At the r²SCAN level, rocksalt NbC [Fm-3m, #225] (at 2 GPa) shows a density of states within about 0.2 eV of the Fermi energy of 0.343 states/eV per atom and a mean Fermi speed of 8.640 10⁵ m/s.

According to GGA-PBEsol, ZrMoC<sub>2</sub> [P-6m2, #187] has a mass per unit volume of 7.838 g/cm3, an average distance from each atom to its closest neighbor of 2.205 Å, an a-axis length of 3.100 Å, a c-axis lattice parameter of 5.376 Å and an average distance from the Mo site to its 6 nearest neighbors of 2.169 Å.

According to MACE-MPA-0 (machine-learned potential), AlCoCu<sub>2</sub> [P4mm, #99] has an E<sub>form</sub> of -0.2 eV per atom.

According to PET-OMAD-S (machine-learned potential), PtAu [P4/mmm, #123] has a S-wave velocity of the polycrystalline material of 1.290 km s⁻¹ and a Debye temperature from elastic constants of 173.6 K.

According to DFT-LDA, ceria (CeO<sub>2</sub>) ((001) in-plane biaxial strain of +2.25%) has a hole conductivity effective mass (directional harmonic mean) of 1.440 m_0.

At the GGA-PBEsol level, rocksalt ScN ([110] axis strained uniaxially by +1.6%) shows an atomic volume of 11 Å^3/atom. In the lab, unstrained ScN (Fm-3m) shows a volume of 10.94 Å³/atom (diffraction).

According to GGA-PBEsol, NaAlSi [P4/nmm, #129] (at 4 GPa) has a density of states within about 0.2 eV of the Fermi energy of 0.154 states/eV per atom, a G<sub>VRH</sub> of 24.13 GPa, an aggregate Young's modulus Y (VRH) of 63.85 GPa, a stiffness matrix element C11 of 89.04 GPa, a stiffness matrix element C12 of 65.57 GPa and a stiffness matrix element C13 of 33.67 GPa.

At the GGA-PBEsol level, BaMg<sub>3</sub>S<sub>4</sub> [Pm-3m, #221] shows a calculated energy gap of 1.1 eV.